[r2SCAN] W2Mo (Cmcm), +0.8% biaxial strain in the (001) plane: average volume per atom = 16 Å3/atom
[r2SCAN] ScTi₂AlO₆ (R3): average volume per atom = 10 Å3/atom
[HSE06+D3] C4H4O2 (P21): lattice parameter b = 7.062 Å, cell parameter along the c axis = 7.630 Å, crystal density = 1.371 g/cm^3, average nearest-neighbour interatomic distance = 1.124 Å, β (conventional cell) = 101.3 degrees; vs lab value: a = 7.887, b = 7.121, c = 3.937 Å (single crystal, single-crystal X-ray diffraction, on the paper's own axes)
[r2SCAN] Cu₂ZnSnS₄ (Aem2): E_form = -0.5 eV per atom; vs lab value: Cu2ZnSnS4 (I-4): formation enthalpy -467.6 kJ/mol
[PBEsol] Sr2UPbO6 (Fm-3m) (remark: without LO-TO splitting): ω_max(Γ) = 733 cm⁻¹
[HISS] In₅SiS₄ (I4/m) (remark: doubtful: this method may have relaxed the cell to another structure than the given one): average volume per atom = 23 Å3/atom
[OFR2] Ta₂TiSi₂C₅ (P3m1), external pressure of 10 GPa: calculated band gap = 0.0 eV
[PBEsol] InAl₅B₂N₈ (P3m1): average volume per atom = 10 Å3/atom
[LDA] Pd₅Mn₂Sb (I4/mmm) (remark: not the ground state; doubtful: it includes the strain energy of another functional's geometry): E_form = -0.2 eV per atom
[rev-vdW-DF2] PtReS₄ (C2/m): B_0 = 58 GPa
[r2SCAN] Cs₂ScI₅ (P4/mmm): B_0 = 9 GPa
[rev-vdW-DF2] NbMoSe₅ (P2₁/m): density of states within about 0.4 eV of the Fermi energy = 0.277 states/eV per atom
[MS2] CsCl-type VRu, starting from the CsCl-type structure: calculated band gap = 0.0 eV; vs lab value: band gap 0 eV (CsCl type, a metal, no gap)
[r2SCAN] cubic PbHfO₃: average volume per atom = 14 Å3/atom; vs lab value: PbHfO3 (Pbam): volume 14.10 Å³/atom (100 K, diffraction)
[MS1] layered perovskite Sr₂RuO₄, external pressure of 10 GPa: average volume per atom = 13 Å3/atom; vs lab value: Sr2RuO4 (I4/mmm) at ambient pressure: volume 13.75 Å³/atom (diffraction)
[SevenNet-0 (machine-learned potential)] ordered Mg₀.₅Zn₁.₅La (P4/mmm), shear strain of +3% between the [110] and [001] directions: strain-induced change in total energy = 1.016 meV atom⁻¹, tangential stress = 0.439 GPa
[SevenNet-0 (machine-learned potential)] Y₄CoCuS₂ (Amm2), -3% (001) biaxial strain: strain-induced change in total energy = 17.36 meV atom⁻¹, average in-plane stress (σ_xx + σ_yy)/2 (tensile > 0) = -4.710 GPa
[PBEsol] Ta₅WMo₆ (Immm): B_0 = 257 GPa
[LDA] W₂S₂SeTe (P3m1), -3% (0001) biaxial strain: calculated minimum direct energy gap = 1.283 eV
[rev-vdW-DF2] Sc2Rh4ZnAl (P4/mmm): E_form = -1.0 eV per atom
[PBEsol] K₂O (Pnma): average volume per atom = 20 Å3/atom; vs lab value: K2O (Fm-3m): volume 22.22 Å³/atom (diffraction)
[PBEsol] CaGaAl (P63/mmc): calculated band gap = 0.0 eV
[r2SCAN] CdAlBSnO₆ (R3) (remark: doubtful: it includes the strain energy of another functional's geometry): E_form = -2.1 eV per atom
[HSE06] Sn3Ge3Cl16 (P1): calculated band gap = 2.5 eV
[PBEsol+D3(BJ)] C₁₆H₁₁BrO (P2₁/c), external pressure of 1 GPa: calculated band gap = 1.9 eV
[r2SCAN+D3(BJ)] C₇H₁₁NO₅ (P1̄), ε_[010] = +1%, uniaxial (remark: doubtful): electron effective mass m* = 6.83 m0
[PBEsol] ThCr2Si2-type BaRh₂As₂ (I4/mmm), ε_[001] = -1%, uniaxial: average volume per atom = 21 Å3/atom
[MGGAC] As₄Se₂S₃ (C2/c), ε_[100] = -1.2%, uniaxial: median ħω of optical transitions = 4.883 eV
[PBEsol] Ca₄H₆BrCl (C2/m) (remark: doubtful): electron effective mass m* = 0.57 m0
[rev-vdW-DF2] Ta₂NbWSe₈ (Pmm2), +3% (010) biaxial strain: average volume per atom = 23 Å3/atom
[PBEsol] UCoGa (P6̄2m), +1.6% (0001) biaxial strain: density of states within about 0.2 eV of the Fermi energy = 1.452 states/eV per atom, spin polarization around the Fermi energy = 54.22 %, maximum spin magnetic moment on a single atom = 1.096 μ_B, strain-induced change in total energy = 4.412 meV atom⁻¹, average in-plane stress (σ_xx + σ_yy)/2 (tensile > 0) = 2.531 GPa
[r2SCAN0] Mg₆SeS₂Te₃ (P31m), under biaxial strain of +1% in the (0001) plane, other dimensions fixed: calculated minimum direct energy gap = 3.451 eV